La4Fe4AlGa (C2) by PBEsol => volume per atom 20 Å³/atom
Al<sub>2</sub>Ag<sub>2</sub>NiRhTi<sub>2</sub> (Fmm2) by PBEsol => volume per atom 15 Å³/atom
SiHBr<sub>3</sub> (P6<sub>3</sub>), pressurized to 4 GPa by PET-OMAD-S+D3(BJ) (machine-learned potential) => volume per atom 22 Å³/atom
Sn<sub>3</sub>Co<sub>2</sub> (P6<sub>3</sub>/mmc) by PET-OMat-S (machine-learned potential) => volume per atom 19 Å³/atom
AgNCO (R3m) by vdW-DF2 => volume per atom 16 Å³/atom
molybdenum oxydibromide (C2/m), (100)-plane biaxial strain: +1.2% by LDA => volume per atom 20 Å³/atom
Hf<sub>5</sub>Sb<sub>4</sub> (I4/m) by PET-OMAD-S (machine-learned potential) => volume per atom 24 Å³/atom
L12 zirconium trialuminide by SevenNet-l3i5 (machine-learned potential) => volume per atom 17 Å³/atom; vs lab value: ZrAl3 (I4/mmm): volume = 17.34 Å³/atom (diffraction)